Computed values

Task: estimate the DFT (PBEsol) result for CoCuNi in I4mm.
Answer: V/N 11 Å^3/atom

Q: What does PET-OMAD-S+D3(BJ) (machine-learned potential) give for Hf3N8Si3 in Imm2 (at a pressure of 8 GPa)?
A: The V/N is 10 Å^3/atom.

Q: What does DFT (PBEsol) give for AlGaO6Sc2 in Cm (at a pressure of 4 GPa)?
A: The V/N is 11 Å^3/atom.

Task: estimate the PET-MAD-S 1.6 (machine-learned potential) result for ScGaN2 in P4/mmm.
Answer: V/N 11 Å^3/atom

Task: estimate the PET-OMat-S (machine-learned potential) result for AsGa5NP3 in Imm2.
Answer: V/N 19 Å^3/atom

Task: estimate the GFN1-xTB (tight binding) result for γ-Si3N4 in Fd-3m (-1.6% biaxial strain in the (001) plane).
Answer: V/N 9 Å^3/atom
In the lab, unstrained Si3N4 (P63/m) shows a volume of 10.39 Å³/atom (150 K, diffraction).

Task: estimate the optB86b-vdW result for CuPt-ordered InGaSb2 in R3m.
Answer: V/N 32 Å^3/atom

Task: estimate the PET-OMat-S (machine-learned potential) result for ferroelectric LiTaO3 in R3c (+1.2% biaxial strain in the (0001) plane).
Answer: V/N 11 Å^3/atom
Experimentally, unstrained LiTaO3 (R3c) has a volume of 10.56 Å³/atom (diffraction).

Q: What does DFT (PBE) give for BaO2PbS in P4/mmm (at a pressure of 3 GPa)?
A: The V/N is 20 Å^3/atom.

Q: What does DFT (PBEsol) give for HfMo3N6W2 in P-3m1 (biaxial ε_∥ = +0.75%, (11-20) plane)?
A: The V/N is 10 Å^3/atom.

Task: estimate the PET-MAD-S 1.6 (machine-learned potential) result for SiGe in Pmma (+2.4% biaxial strain in the (100) plane).
Answer: V/N 22 Å^3/atom

Q: What does PBE+D3(BJ) give for MoReS4 in P-6m2?
A: The V/N is 17 Å^3/atom.

Q: What does DFT (PBE) give for BN2Sc in P4/mmm (at a pressure of 6 GPa)?
A: The V/N is 9 Å^3/atom.

Task: estimate the DFT (r2SCAN) result for cubic GaP.
Answer: V/N 20 Å^3/atom
As measured, it has a volume of 20.24 Å³/atom (diffraction).

Task: estimate the MACE-MPA-0 (machine-learned potential) result for rutile O2Ti (uniaxially strained by +2% along [001]).
Answer: V/N 11 Å^3/atom
When unstrained O2Ti (P42/mnm) is measured, the volume is 10.41 Å³/atom (diffraction).

Task: estimate the DFT (PBEsol) result for ordered MnS0.5Se0.5 in R-3m (biaxial ε_∥ = +4.5%, (0001) plane).
Answer: V/N 18 Å^3/atom